Computed values

Within r2SCAN, ErIr₃B₂ (P6/mmm, no. 191) is found to have a volume per atom of 13 Å³/atom. As measured, ErIr3B2 (C2/m) has a volume of 13.11 Å³/atom (diffraction).

Within r2SCAN, MnNi₄Si (C2/m, no. 12) is found to have a maximum integrated spin magnetization within an atomic sphere of 3.36 μB.

NaBeMnSe₃ (Cmcm, no. 63) was studied in r2SCAN, where its total magnetic moment per atom equals 0.0 μB/atom.

CuAuZn₅ (Imma, no. 74) was studied in r2SCAN, where its intraband plasma frequency equals 6.63 eV, its Fermi velocity v_F (rms) equals 11.0 ×10⁵ m/s, its figure of merit ρ_0λ equals 12.8 ×10⁻¹⁶ Ω m², its minimum plasma energy ħω_p equals 5.76 eV, its largest principal plasma frequency equals 7.04 eV and its ρ_0λ along the best axis equals 11.5 ×10⁻¹⁶ Ω m².

Within r2SCAN, NbMoRu (P4/nmm, no. 129) is found to have an imaginary part of the interband dielectric function at 3 eV of 25 and an imaginary part of the interband dielectric function at 5 eV of 17.

CaY₂O₄ (Pnma, no. 62) was studied in r2SCAN, where its effective mass of electrons equals 0.96 m_e.

Within r2SCAN+U, FeV(PO₄)₂(OH)₂ (P1̄, no. 2) is found to have a heat of formation of -2.1 eV per atom.

V₂GaN MAX phase was studied in r2SCAN (remark: With all its spins parallel, the crystal lies 10 meV per spin above this order in r2SCAN, which is far less than in the model. So its spins don't follow the model, and none of these values can be relied on), where its Weiss temperature θ_W equals -438 K.

GaPO4 (R-3) was studied in r2SCAN, where its mean Bader charge on gallium atoms equals 2.09 e, its mean Bader charge on phosphorus atoms equals 3.93 e and its mean Bader charge on oxygen atoms equals -1.50 e.

RbNaPoCl6 (P312) was studied in r2SCAN+rVV10, where its calculated band gap E_g equals 4.0 eV.

Within r2SCAN, Li₃DyEr₂S₆ (C2/m, no. 12) is found to have an electron effective mass along the b axis of 0.43 m_e, a m_e* along a of 0.43 m_e and a m_e* (⊥ ab) of 0.55 m_e.

Within r2SCAN, Ti₃Nb₃Au₂ (R32, no. 155) is found to have a mean Bader basin volume V_Bader of Ti of 11.2 Å3, a mean Bader basin volume V_Bader of Nb of 17.7 Å3 and a mean Bader basin volume V_Bader of Au of 24.9 Å3.

CaCN2 (Pnma) was studied in r2SCAN, where its E(VB) − E(VB−1) equals 0.00 eV.

Within r2SCAN+rVV10, Cs₂CdSnSe₄ (I4̄2m, no. 121) is found to have an electron effective mass m_n* (density of states) of 0.44 m_e, a N_c at 300 K of 7.4e+18 per cm³, an energy difference between the first and second conduction bands of 1.44 eV, an effective mass of holes of 1.1 m_e, a hole density-of-states effective mass of 1.9 m_e and a N_v at 300 K of 6.5e+19 per cm³.

The 193Ir Mössbauer spectrum of GaIr2O6 (P321) was studied in r2SCAN, where its average isomer shift relative to Ir metal equals -0.79 mm/s.

Within r2SCAN+rVV10, SiH (P-3m1) is found to have an electron effective mass m_n* (density of states) of 2.0 m_e, a N_c at 300 K of 7.2e+19 per cm³, an energy difference between the first and second conduction bands of 1.20 eV, an effective mass of holes of 0.50 m_e, a hole density-of-states effective mass of 1.8 m_e and a N_v at 300 K of 6.1e+19 per cm³.

Sr₅CaMg₆ (Immm, no. 71) was studied in r2SCAN, where its imaginary part of the interband dielectric function at 3 eV equals 4.6 and its imaginary part of the interband dielectric function at 5 eV equals 1.5.

Within r2SCAN, CaYPd₄In₂ (P6̄m2, no. 187) is found to have a shear modulus G of 32.4 GPa, a modulus of elasticity of 86.5 GPa, a Poisson's ratio ν of 0.33, a crystallographic density D_x of 7.97 g cm⁻³, a bulk modulus −V(∂P/∂V) of 85.2 GPa and a universal anisotropy index A^U of 0.11.

C₁₁H₁₈N₂O₂ (P1̄, no. 2) was studied in r2SCAN+rVV10, where its stiffness matrix element C11 equals 17.8 GPa, its stiffness matrix element C12 equals 8.7 GPa, its stiffness matrix element C13 equals 9.3 GPa, its stiffness matrix element C22 equals 30.3 GPa, its stiffness matrix element C23 equals 2.7 GPa and its stiffness matrix element C33 equals 22.5 GPa.

Within r2SCAN, Ag3Sn (Pm-3m) is found to have an occupation n_4d per Ag atom of 9.8, a normalized first moment of the occupied Ag 4d projected density of states about E_F of -5.01 eV, an occupation n_5s per Sn atom of 1.7, a normalized first moment of the occupied Sn 5s projected density of states about E_F of -7.41 eV, an occupation n_5p per Sn atom of 3.1 and a normalized first moment of the occupied Sn 5p projected density of states about E_F of -3.31 eV.

Within r2SCAN, Sc₂Ti₂Ge₂N (I4/mmm, no. 139) is found to have a shortest Ti–N bond length of 2.01 Å, a shortest Sc–N bond length of 2.32 Å and a shortest Ti–Ge bond length of 2.80 Å.

Within r2SCAN, MgPd₄In₃ (I4/mmm, no. 139) is found to have a shortest Pd–In bond length of 2.80 Å and a shortest Mg–Pd bond length of 2.81 Å.

Tl₂Mn₂CrS₆ (C2/m, no. 12) was studied in r2SCAN, where its mean Bader basin volume V_Bader of Tl equals 29.2 Å3, its mean Bader basin volume V_Bader of Mn equals 9.6 Å3, its mean Bader basin volume V_Bader of Cr equals 9.7 Å3 and its mean Bader basin volume V_Bader of S equals 24.7 Å3.

CsK2YbCr2O8 (Cm) was studied in r2SCAN+U, where its Yb-5d N(E_F) per eV per Yb atom equals 0.038, its Yb-4f N(E_F) per eV per Yb atom equals 1.82, its Cr-3d N(E_F) per eV per Cr atom equals 0.43 and its O-2p N(E_F) per eV per O atom equals 0.11.